Simulation summary

hexagonal IrCo3 [P-6m2], under biaxial strain of +2% in the (0001) plane by PBE => near-Fermi-level density of states (DOS, window half-width ≈ 0.2 eV) 1.262 states/eV per atom, average Fermi velocity 2.586 10⁵ m/s, spin polarisation in the vicinity of the Fermi level -5.08 %, max. atomic spin moment ms 1.755 μB
trigonal MoSnTe4 [P3m1] by rev-vdW-DF2 => near-Fermi-level density of states (DOS, window half-width ≈ 0.2 eV) 0.692 states/eV per atom, Hill-averaged shear modulus GH 8.81 GPa, VRH Young's modulus 23.85 GPa, elastic stiffness constant C11 43.39 GPa, elastic stiffness constant C12 17.54 GPa, elastic stiffness constant C13 22.77 GPa
hexagonal MgIr6Ga6 [P6/mmm], at 16 gigapascals by PBEsol => atomic volume 14.6 Å^3/atom
D022 TiAl3, -0.8% [110] uniaxial strain by PET-OMat-S (machine-learned potential) (remark: without LO-TO splitting) => top zone-centre optical mode 352 cm-1
trigonal Ge5Sn [P3m1] by r2SCAN => density 5.365 g/cm3, average distance from each atom to its closest neighbor 2.487 Å, cell length a 4.126 Å, c lattice constant 10.12 Å, Sn-site bond length averaged over the 4 nearest neighbours 2.595 Å
monoclinic Ba2Ni2Cd [C2/c] by PBE => total magnetic moment per atom 0.00 μB/atom
hexagonal InAlO3 [P63/mmc] by PBE => cell length a 3.286 Å, c lattice constant 12.03 Å, density 5.603 g/cm3, average distance from each atom to its closest neighbor 1.958 Å, smallest first-neighbour distance of indium 2.197 Å, maximum first-shell In–neighbour separation r_max 2.197 Å
rhombohedral Zr5Al2C3 [R-3m] by SevenNet-l3i5 (machine-learned potential) => elastic stiffness constant C44 75.04 GPa, VRH Poisson's ratio 0.262, isotropic aggregate VP 6.462 km s⁻¹, transverse acoustic velocity vT in polycrystalline form 3.670 km s⁻¹, Debye temperature from elastic constants 475.5 K
Ga6AsSb5 [Cm] by rSCAN (remark: doubtful: it includes the strain energy of another functional's geometry) => E_form -0.25 eV per atom
tetragonal AlSb [I-4m2] by PBE => atomic volume 23.6 Å^3/atom; vs observed: AlSb (F-43m): volume = 28.86 Å³/atom (diffraction)
Sr2ZrO4 [Pbam], -1% biaxial strain in the (010) plane by PBE => atomic volume 15.2 Å^3/atom
GeCSi10 [Cm] by PET-MAD-S 1.6 (machine-learned potential) => frequency of the lowest Γ-point optical mode (negative values denote imaginary frequencies) 115.2 cm-1